Ga5P4Sb (space group I-4m2) by DFT-r2SCAN (remark: doubtful: it includes the strain energy of another functional's geometry) => formation energy -0.41 eV/atom
Ge1 O6 Ti2 (space group C222) by vdW-DF-C09 (remark: doubtful) => hole mass (harmonic mean over directions) 2.286 m_e
Fe1 Mn1 O6 Sr2 (space group Fm3̄m) by PET-OMat-S (machine-learned potential) => longitudinal speed of sound in a polycrystal 6.562 km/s, transverse speed of sound in a polycrystal 3.870 km/s, elastic Debye temperature 559.0 K
HfGe2SiO8 (space group Cmm2) by PET-MAD-S 1.6 (machine-learned potential) => volume 9.7 Å³/atom
Ba2 O6 Se1 Sr1 (space group R3̄), lattice parameters set to Ba₂SrTeO₆ values by DFT-r2SCAN => electron effective mass 0.49 m_e
In2GaAlP4 (space group R3m) by DFT-PBEsol => lowest optical phonon at the zone centre (negative if imaginary) 44.70 cm⁻¹
S1 Se1 W1 (space group P3̄m1), +1.5% equibiaxial strain in (0001) by HSE06@PBE => calculated smallest direct gap 2.011 eV [experiment: S1 Se1 W1 (alloy, P63/mmc): optical gap 1.77 eV (1 layer, micro-photoluminescence peak)]
Ba2NbTiO6 (space group P4/mmm), +4.5% shear strain between [100] and [001] by DFT (LDA) => density of states within about 0.2 eV of the Fermi level 0.207 states/eV per atom, energy relative to the unstrained cell 9.022 meV/atom, shear stress 5.043 GPa
ordered AuCl₀.₅I₀.₅ (space group P3m1) by DFT-PBEsol (remark: doubtful) => lowest optical phonon at the zone centre (negative if imaginary) -57.82 cm⁻¹
Br1 Cl1 V1 (space group Cm), 2 GPa by PBE+D3(BJ) => magnetic moment 0.00 μB/atom
hexagonal Mg₂Ni, 20 GPa by SevenNet-0 (machine-learned potential) => volume 14.3 Å³/atom [experiment: Mg2Ni (P6222) at ambient pressure: volume 17.25 Å³/atom (diffraction)]
B1 C2 P1 (space group P222₁) by DFT-PBE => hole mass (harmonic mean over directions) 0.298 m_e, shear modulus (Hill average) 260.3 GPa, Young's modulus (Hill average) 580.1 GPa
LaH3 (space group Fm-3m) by MACE-MPA-0 (machine-learned potential) => volume 10.8 Å³/atom
Ge2BiGaTe5 (space group P3m1) by DFT (LDA) => volume 27.2 Å³/atom
wurtzite GaN (space group P63mc) by GW (G₀W₀@LDA) => calculated smallest direct gap 3.238 eV [experiment: band gap 3.39 eV (bulk)]
Ge1 O6 Si2 (space group C2), -2.25% equibiaxial strain in (100) by HSE06@PBE => calculated band gap 6.32 eV
Se6 V1 Zr2, two-dimensional (2D) nanosheet by BLYP => magnetic moment 0.13 μB/atom
Ce1 O4 Pd1 Sr1 (space group I4mm) by DFT-PBE => formation energy -2.08 eV/atom
TiSiO4 (space group P2), +3% uniaxial strain along [001], other dimensions held by DFT-HSE06 => calculated band gap 5.69 eV
Ge1 Hf1 Pt1 (space group F4̄3m), lattice parameters set to TiPtGe values by DFT (LDA) => static dielectric constant 17.8
ordered Sn₀.₂₅Ge₀.₇₅ (space group P3̄m1), +3% equibiaxial strain in (0001) by GFN1-xTB (tight binding) => energy relative to the unstrained cell 14.92 meV/atom, mean in-plane stress, positive in tension 2.972 GPa
Fe1 Hf2 Ni1 O6 (space group R3), +3% equibiaxial strain in (0001) by DFT-PBEsol => lattice constant a 5.464 Å, lattice constant c 13.37 Å, density 8.178 g/cm³, mean distance to the nearest neighbour 2.068 Å, shortest distance from Ni to its first shell of neighbours 2.133 Å, longest distance from Ni to its first shell of neighbours 2.156 Å
δ′-niobium nitride, uniaxially strained by +1.6% along [0001] by DFT-PBE => density of states within about 0.2 eV of the Fermi level 0.194 states/eV per atom, mean Fermi velocity 4.410 10⁵ m/s, energy relative to the unstrained cell 4.605 meV/atom, uniaxial stress, positive in tension 8.564 GPa
zinc metasilicate ilmenite by vdW-DF2 => formation energy -2.36 eV/atom [experiment: ZnSiO3 (phase not stated): formation enthalpy -1262 kJ/mol]
Bi2 Cd1 Se4, two-dimensional (2D) nanosheet by DFT-r2SCAN => mean in-plane Young's modulus of the sheet 86.76 N/m
stannite CZTSe by DFT (LDA) => volume 22.1 Å³/atom [experiment: volume 22.93 Å³/atom (diffraction)]
V₂S₅ (vanadium pentasulfide) (space group Cmmm), 1.5 GPa by DFT (LDA) => magnetic moment 0.00 μB/atom
ordered Al₀.₅In₀.₅GaO₃ (space group P3̄m1), +1.5% equibiaxial strain in (101̄0) by GW (G₀W₀@PBE) => calculated band gap 3.36 eV
ordered W₀.₅Mo₀.₅S₁.₇₅Se₀.₂₅ (space group P3m1), -0.5% equibiaxial strain in (0001) by GFN1-xTB (tight binding) => volume 17.3 Å³/atom
rutile-type copper(II) fluoride (space group P4₂/mnm), +2.4% equibiaxial strain in (001) by DFT-PBEsol => lattice constant a 4.772 Å, lattice constant c 3.016 Å, density 4.910 g/cm³, mean distance to the nearest neighbour 1.985 Å, shortest distance from F to its first shell of neighbours 1.985 Å, longest distance from F to its first shell of neighbours 2.084 Å [experiment: unstrained CuF2 (P21/c): density 4.85 g/cm³]
HfN (hafnium nitride) (space group P6̄m2) by DFT-PBE (remark: doubtful) => mean Fermi velocity 3.136 10⁵ m/s
Ga1 N6 Sc5 (space group P6̄m2), uniaxially strained by +1.5% along [0001] by DFT-PBEsol => electron effective mass 0.52 m_e